Calculated properties

Formula & Symmetry & Case & Method & net spin moment [μB per atom] & lab value \\
\hline
MnFe$_6$Co & P4/mmm & - & PBEsol & 2.06 & - \\
TiCoCu$_2$ & Pmmm & +1.5% [100] uniaxial strain & WC & 0.08 & - \\
hcp cobalt & - & - & PBE & 1.63 & saturation moment per atom = 1.7 μB (hcp) \\
CrPS$_3$ & C2/m & - & optB88-vdW & 0.57 & - \\
K$_2$CoNiF$_6$ & Fm$\bar{3}$m & - & r2SCAN & 0.10 & - \\
L12 Pd$_3$Fe & Pm$\bar{3}$m & +2.4% biaxial strain in (001), no Poisson relaxation & WC & 1.08 & unstrained Pd3Fe (Cu3Au type, Pm-3m): saturation moment per atom = 1.1 μB (polycrystal, atomically ordered, extrapolated to 0 K, magnetisation) \\
Fe$_2$Co$_3$Ni$_3$ & P4mm & - & PBEsol & 1.49 & - \\
VPtTe$_4$ & C2/m & under uniaxial strain of -2.25% in the [001] direction, other dimensions fixed & LDA & 0.23 & - \\
TiVO4 & I-4m2 & -1.2% uniaxial strain along [001] & PBE & 0.16 & - \\
lithium iron arsenide & P4/nmm & - & rev-vdW-DF2 & 0.09 & - \\
full-Heusler MnPd$_2$Ge & - & +3% equibiaxial strain in (001) & PBEsol & 1.00 & unstrained MnPd2Ge (L2_1, Fm-3m): saturation moment per atom = 0.8 μB (additional phase present) \\
eta-diiron carbide & - & - & LDA & 1.07 & Fe2C (χ, C2/c): saturation moment per atom = 1.17 μB \\
Mo$_3$Fe$_3$B & Fd$\bar{3}$m & - & PBE & 0.01 & - \\
VSnSe4 & - & sheet, +0.75% biaxial strain in its plane & PBE & 0.15 & - \\
LaCo2Al3 & Cmcm & - & PBE & 0.00 & - \\
MnFePtNi$_9$ & P4mm & - & r2SCAN & 1.13 & - \\
CuMgO2 & P-6m2 & - & PBE+D3(BJ) & 0.08 & - \\
Pb$_2$ZrRuO$_6$ & Fm$\bar{3}$m & - & SCAN & 0.00 & - \\
gadolinium dodecaboride & Fm$\bar{3}$m & -1% [110] uniaxial strain & PBEsol & 0.53 & - \\
Ba2CoSi2O7 & P-421m & - & PBE+U & 0.00 & - \\
Pr2CoTiO6 & Fm-3m & - & rev-vdW-DF2+U & 0.49 & - \\
Fe3Sn & Fm-3m & - & PBE & 1.65 & Fe3Sn (P63/mmc): saturation moment per atom = 1.7 μB (single crystal, 2 K, SQUID magnetometry) \\
Ca$_2$CoO$_2$Cl$_2$ & I4/mmm & - & r2SCAN & 0.37 & - \\
Mn$_2$Fe$_2$PtNi$_5$ & P4mm & -0.5% [001] uniaxial strain & PBEsol & 1.60 & - \\
chromium nitride & I4/mmm & under 2.5 GPa & PBE & 0.00 & - \\
Sr2ZrRuO6 & I4/m & +3.6% uniaxial strain along [100] & SCAN & 0.20 & - \\
Cs$_2$MnTe$_2$ & Ibam & -1.5% [010] uniaxial strain & HSE06 & 1.00 & - \\
MnAu2 & I4/mmm & - & r2SCAN & 1.39 & saturation moment per atom = 1.16 μB (tetragonal, in a saturating field, field-induced ferromagnetic state, extrapolated to infinite field and 0 K, magnetization) \\
K2MnF6 & Fm-3m & on the lattice of Rb2MnF6 & rVV10+U & 0.33 & - \\
Mn$_3$Co$_6$Ga$_2$Sn & P$\bar{3}$m1 & under uniaxial strain of -3.6% in the [0001] direction, other dimensions fixed & PBEsol & 1.09 & - \\
Fe$_2$CoNi & P4/mmm & -2.25% equibiaxial strain in (001) & LDA & 1.97 & - \\
manganese telluride & Fm$\bar{3}$m & magnetic moments reversed on every other (001) plane & TPSS & 0.00 & - \\